Computed values

rhombohedral Re$_{3}$MoS$_{4}$Te$_{4}$ (R3m, No. 160) / PBEsol / atomic volume 21.0 Å³ per atom
Ti3Cu5Al2 (P4/mmm) / SevenNet-0 (machine-learned potential) / enthalpy of formation -0.20 eV atom⁻¹
L12 Au$_{3}$Cu, (111) in-plane biaxial strain of -2% / PBEsol / atomic volume 15.7 Å³ per atom; vs lab value: unstrained Au3Cu (Pm-3m): volume 17.07 Å³/atom (diffraction)
tetragonal Cs$_{4}$KCuO$_{2}$Se (P4/mmm, No. 123) / HSE06 / calculated direct gap E$_{g}$,dir 2.093 eV
HfFe4Al8 (I4/mmm), at 10 GPa / PBEsol / volumetric change -5.840 %
AgIn6Sn (P4/mmm) / MS0 / calculated bandgap 0.00 eV
orthorhombic Zr$_{2}$Sc$_{4}$FeAs$_{2}$ (Amm2, No. 38) / HSE06 / calculated bandgap 0.00 eV
orthorhombic Pb$_{2}$MgGeS$_{4}$ (Pmm2, No. 25) / r²SCAN (remark: doubtful) / calculated direct gap E$_{g}$,dir 0.336 eV
trigonal Mn$_{2}$Ga$_{2}$Si (P$\bar{3}$m1, No. 164) / PBEsol / enthalpy of formation -0.22 eV atom⁻¹
rhombohedral MgBe$_{4}$SSe$_{4}$ (R3m, No. 160), (10$\bar{1}$0) in-plane biaxial strain of +1% / HSE06 / calculated bandgap 2.96 eV
trigonal Al$_{5}$RhPt$_{2}$ (P3m1, No. 156) / r²SCAN / mean density of states in a window of roughly ±0.2 eV centred on E$_{F}$ 0.404 states/eV per atom
trigonal Na$_{2}$SnF$_{6}$ (P$\bar{3}$1m, No. 162) / MS-B86bl / enthalpy of formation -2.57 eV atom⁻¹
RuPt (P4/mmm), +2.25% shear strain between [001] and [100] / LDA (VWN) / mean density of states in a window of roughly ±0.2 eV centred on E$_{F}$ 1.387 states/eV per atom / average v$_{F}$ 4.692 10⁵ m/s
trigonal Ti$_{2}$Ta$_{2}$S$_{5}$Se$_{3}$ (P3m1, No. 156), under 3 GPa pressure / r²SCAN+D3(BJ) (remark: doubtful) / c-axis lattice parameter 22.93 Å
rhombohedral CaFe$_{2}$BiO$_{6}$ (R3, No. 146), ferromagnetic (0001) planes stacked antiferromagnetically / PBEsol / calculated bandgap 0.00 eV
ZnS (P3m1) / GLLB-SC / calculated bandgap 3.67 eV; vs lab value: ZnS (phase not stated): band gap 3.7 eV (0 K)
monoclinic C$_{2}$H$_{8}$MnN$_{2}$O$_{4}$Te$_{2}$ (P2$_{1}$/c, No. 14), under 8 GPa pressure / HLE16 / net magnetic moment μ 0.26 μB/atom
monoclinic GeSbTe$_{3}$ (P2$_{1}$/m, No. 11) / SCAN+rVV10 (remark: doubtful) / mean density of states in a window of roughly ±0.2 eV centred on E$_{F}$ 0.550 states/eV per atom
tetragonal Hf$_{4}$PtGa (I422, No. 97) / BLYP (remark: doubtful: it includes the strain energy of another functional's geometry) / enthalpy of formation -0.49 eV atom⁻¹
n-butane (C$_{4}$H$_{10}$), (001) in-plane biaxial strain of -1.2% / SCC-DFTB+LJ (tight binding) (remark: doubtful) / electron effective mass m* 1.20 m_0
hexagonal YCu$_{2}$Al$_{3}$ (P6/mmm, No. 191) / PET-OMat-S (machine-learned potential) (remark: without LO-TO splitting) / highest optical phonon frequency at Γ 437 cm-1
Sr2AuPd3Ga4 (P-4m2) / PET-OMat-S (machine-learned potential) / bulk modulus 73 GPa
triclinic Mg$_{2}$Zn$_{3}$Se$_{2}$O$_{3}$ (P1, No. 1) / HSE06 / atomic volume 15.8 Å³ per atom
Zr4PtIn2Ga (I4/mmm) / r²SCAN+SOC / mean density of states in a window of roughly ±0.4 eV centred on E$_{F}$ 0.665 states/eV per atom